In the lab, ErMn2 (P63/mmc) shows a volume of 17.35 Å³/atom (diffraction).
Q: What does DFT (r2SCAN) give for the Er-Mn compound ErMn₂ in P6₃/mmc?
A: The average volume per atom is 19.4 A^3/atom.

Q: What does DFT (r2SCAN) give for the copper magnesium oxide Cu₆MgO₈ in Fm3̄m?
A: The average volume per atom is 12.2 A^3/atom.

Measurements on Ca5Sb3 (P63/mcm) find a volume of 31.02 Å³/atom (diffraction).
Task: estimate the r2SCAN+rVV10 result for the calcium antimonide Ca₅Sb₃ in P6₃/mcm.
Answer: average volume per atom 30.5 A^3/atom

Q: What does DFT (r2SCAN) give for Ca3Y2Sb4 in P41212?
A: The average volume per atom is 29.9 A^3/atom.

Task: estimate the DFT (r2SCAN) result for TiZnSn6 in Pbcm.
Answer: average volume per atom 24.8 A^3/atom

Q: What does r2SCAN+rVV10 give for NbTaGe₂As₆ in C2/m?
A: The average volume per atom is 20.1 A^3/atom.

Q: What does DFT (r2SCAN) give for Cu5InO4 in I222?
A: The average volume per atom is 13.7 A^3/atom.

Q: What does r2SCAN+rVV10 give for the nickel manganese telluride NiMnTe₃ in R3̄m?
A: The average volume per atom is 23.7 A^3/atom.

Q: What does DFT (r2SCAN) give for In9B in P-31m?
A: The average volume per atom is 24.7 A^3/atom.

Q: What does r2SCAN+rVV10 give for the zirconium tungsten oxide ZrWO₅ in P4/nmm?
A: The average volume per atom is 14.0 A^3/atom.

Task: estimate the DFT (r2SCAN) result for the Hf-V-Pd compound HfVPd₆ in Fm3̄m.
Answer: average volume per atom 15.2 A^3/atom

Q: What does r2SCAN+rVV10 give for Mo₆SrSe₅S in Pm?
A: The average volume per atom is 22.0 A^3/atom.

Task: estimate the DFT (r2SCAN) result for the zirconium titanium nitride Zr₃TiN₅ in Cm.
Answer: average volume per atom 12.5 A^3/atom

Q: What does DFT (r2SCAN) give for the Fe-Al-Sn compound Fe₂AlSn in P6mm?
A: The average volume per atom is 16.5 A^3/atom.

Task: estimate the DFT (r2SCAN) result for the zinc indium oxide Zn₂InO₄ in P2/m.
Answer: average volume per atom 13.1 A^3/atom

Task: estimate the DFT (r2SCAN) result for the Ti-Cr-Ga compound Ti₁₁CrGa₆ in P6̄2m.
Answer: average volume per atom 16.2 A^3/atom

Task: estimate the DFT (r2SCAN) result for SrInSbO5 in P212121 (no spin).
Answer: average volume per atom 13.1 A^3/atom

Q: What does DFT (r2SCAN) give for the Ca-Nb-Ga compound CaNb₆Ga in Cmcm?
A: The average volume per atom is 19.9 A^3/atom.

Task: estimate the DFT (r2SCAN) result for the barium cobalt nitride BaCo₄N₂ in P1̄.
Answer: average volume per atom 14.3 A^3/atom

Q: What does r2SCAN+rVV10 give for RuO₇N₂ in P4bm?
A: The average volume per atom is 12.3 A^3/atom.

Task: estimate the DFT (r2SCAN) result for HgSnAs2 in I-42d.
Answer: average volume per atom 28.5 A^3/atom

Task: estimate the r2SCAN+rVV10 result for Bi2B9S9 in P-3m1.
Answer: average volume per atom 17.3 A^3/atom

Task: estimate the DFT (r2SCAN) result for the titanium technetium oxide Ti₂TcO₆ in Imm2.
Answer: average volume per atom 11.7 A^3/atom

Task: estimate the DFT (r2SCAN) result for SrSb₂Te₄ in C2/m.
Answer: average volume per atom 37.5 A^3/atom